Q: What does HSE06 give for In2ZrF6 (P-3m1, trigonal) (-3.6% (0001) biaxial strain)?
A: The calculated smallest direct gap is 4.349 eV.

Task: estimate the HSE06 result for WGe2 (P6_222, hexagonal) (keeping the CrGe2 lattice) (remark: doubtful: the gap is so narrow that the bands may be crossed or inverted).
Answer: calculated smallest direct gap 0.755 eV

Task: estimate the DSH+SOC result for half-Heusler ZrCoBi (uniaxial strain ε = -2% along [110]).
Answer: calculated smallest direct gap 1.476 eV

Q: What does HLE17 give for Na3TeO3F3 (R3) (at 12 GPa)?
A: The calculated smallest direct gap is 3.637 eV.

Task: estimate the r2SCAN result for BaSr2CaO4 (Cmmm, orthorhombic) ((001) in-plane biaxial strain of -2.4%, no out-of-plane cell relaxation).
Answer: calculated smallest direct gap 3.217 eV

Task: estimate the B3PW91 result for Be4IrAl (F-43m, cubic).
Answer: calculated smallest direct gap 1.836 eV

Q: What does DD-PBE0 give for BN (Fmm2, orthorhombic) (strained +3.6% in shear between [001] and [010])?
A: The calculated smallest direct gap is 6.762 eV.
In the lab, BN (hexagonal (h-BN), P63/mmc) shows a smallest direct gap of 6.45 eV (film, doped, 300 K, photocurrent excitation spectroscopy).

Q: What does HSE06 give for rock-salt CdO (-2.25% (110) biaxial strain)?
A: The calculated smallest direct gap is 2.248 eV, the energy relative to the unstrained cell is 9.173 meV/atom and the mean in-plane stress, positive in tension is -5.056 GPa.
Measurements on unstrained CdO (Fm-3m) find a smallest direct gap of 2.28 eV.

Q: What does MS-PBEl give for Ga2AlNP2 (I-4m2, tetragonal) (uniaxial strain ε = -1.5% along [001])?
A: The calculated smallest direct gap is 1.082 eV.

Q: What does HSE06 give for Li3NbO4 (I4/mmm, tetragonal) (+0.75% (110) biaxial strain)?
A: The calculated smallest direct gap is 2.729 eV, the energy relative to the unstrained cell is 0.736 meV/atom and the mean in-plane stress, positive in tension is 1.748 GPa.

Q: What does HSEsol give for GeSiO4 (Cmmm, orthorhombic) (at p = 4 GPa)?
A: The calculated smallest direct gap is 5.388 eV.

Q: What does rVV10 give for La2Br4ICl (Amm2, orthorhombic) (strained +1.2% in shear between [010] and [100])?
A: The calculated smallest direct gap is 2.413 eV.

Q: What does r²SCAN+rVV10 give for CaGeI4 (C2/m, monoclinic)?
A: The calculated smallest direct gap is 2.691 eV.

Q: What does HISS give for Ga4SiO8 (C2/m, monoclinic) (+1.5% (001) biaxial strain)?
A: The calculated smallest direct gap is 5.562 eV.

Task: estimate the r2SCAN result for ScInAl2N4 (R-3m, rhombohedral) (at p = 10 GPa).
Answer: calculated smallest direct gap 2.801 eV

Task: estimate the vdW-DF2 result for Hf2SnSSe5 (P3m1) (+1.6% uniaxial strain along [11-20]).
Answer: calculated smallest direct gap 0.853 eV